Simulation summary

We ran HSE06 on Na6MgZr3Si2O24P4 (space group P1, triclinic) and found that its theoretical band gap is 6.12 eV.
We ran HSE06 on MoSb3C8N8H20F24 (space group P1, triclinic) and found that its theoretical band gap is 2.31 eV.
We ran r2SCAN on Al54PN53 (space group R3) and found that its theoretical band gap is 4.23 eV.
We ran HSE06 on ScSbS3 (space group R3m, rhombohedral) and found that its theoretical band gap is 1.71 eV.
We ran DD-r2SCANH on Al2CS (space group R-3m, rhombohedral) and found that its theoretical band gap is 4.02 eV.
We ran HSE06 on GaBiSe (space group Pnma, orthorhombic) and found that its theoretical band gap is 0.97 eV.
We ran HSE06 on SnAgLa3Se7 (space group P6_3, hexagonal) and found that its theoretical band gap is 2.22 eV.
When InB31N32 (space group Imm2, orthorhombic) is calculated with HSE06+D3, the theoretical band gap is 5.50 eV.
Measurements on ZrS2 (P-3m1) find a band gap of 1.68 eV (1T). When 1T-zirconium disulfide is calculated with r2SCAN+rVV10, the theoretical band gap is 1.16 eV.
When Ru3Si (space group P4/mmm, tetragonal) is calculated with r2SCAN, the theoretical band gap is 0.00 eV.
When pre-perovskite lead titanate is calculated with DD-r2SCANH with spin-orbit coupling, the theoretical band gap is 4.10 eV.
We ran r2SCAN+rVV10 on NdCu2Sn2 (space group C2/m) (remark: 4f levels left out) and found that its theoretical band gap is 0.00 eV.
When Gd2Ti2O7 (Fd-3m) is measured, the band gap is 3.5 eV (cubic pyrochlore). We ran HSE06 on gadolinium titanate (space group Fd-3m, cubic) and found that its theoretical band gap is 4.42 eV.
When Ca4Al6O13 (space group I-43m) is calculated with HSEsol, the theoretical band gap is 5.55 eV.
When TlKCO3 (space group C2/c, monoclinic) is calculated with r2SCAN+rVV10, the theoretical band gap is 3.66 eV.
We ran HSE06 on strontium polonide (space group Fm-3m, cubic) and found that its theoretical band gap is 2.26 eV.
When ordered In0.75Al0.25Sb (space group P-43m, cubic) is calculated with DD-RSH-CAM with spin-orbit coupling, the theoretical band gap is 0.69 eV.
When InAsS (space group P2_1/m, monoclinic) is calculated with HSE06, the theoretical band gap is 1.18 eV.
We ran r2SCAN+rVV10 on NaPF6 (space group Fm-3m) and found that its theoretical band gap is 8.38 eV.
When AgNa2F4 (space group P2_1/c, monoclinic) is calculated with HSE06, the theoretical band gap is 2.97 eV.
We ran HSE06 on ThLi2N2 (space group P-3m1, trigonal) and found that its theoretical band gap is 3.28 eV.
Measurements on SrIn2O4 (Pnma) find a band gap of 3.6 eV (tunnel structure). When CaFe2O4-type strontium indate is calculated with an optimally tuned hybrid with spin-orbit coupling, the theoretical band gap is 4.05 eV.
When ScNiRu (space group Imma) is calculated with r2SCAN, the theoretical band gap is 0.00 eV.
Experiment gives RbLaTa2O7 (P4/mmm) a band gap of 3.88 eV (powder, diffuse reflectance). When layered perovskite rubidium lanthanum tantalate is calculated with HSE06, the theoretical band gap is 3.85 eV.
When ordered BeSnSb0.125As1.5P0.375 (space group C2, monoclinic) is calculated with r2SCANh, the theoretical band gap is 1.32 eV.
We ran r2SCAN on ZnAu6Mg8 (space group R-3, rhombohedral) and found that its theoretical band gap is 0.00 eV.
When AgTmS2 (space group I4_1md, tetragonal) is calculated with DD-RSH-CAM (remark: 4f levels left out), the theoretical band gap is 2.34 eV.
When Zn8Fe4SbO32P7 (space group P1, triclinic) is calculated with r2SCANh, the theoretical band gap is 1.90 eV.
We ran HSE06 on Ba3MgTa2O9 (space group P-3m1) and found that its theoretical band gap is 4.93 eV.
We ran HSE06 on Bi3SbTe6 (space group R3m, rhombohedral) and found that its theoretical band gap is 0.92 eV.
We ran r2SCAN on Sc3TaRu4 (space group I4/mmm) and found that its theoretical band gap is 0.00 eV.
We ran r2SCANh on ordered Ga2GeTe0.125S0.875 (space group I-4, tetragonal) and found that its theoretical band gap is 1.47 eV.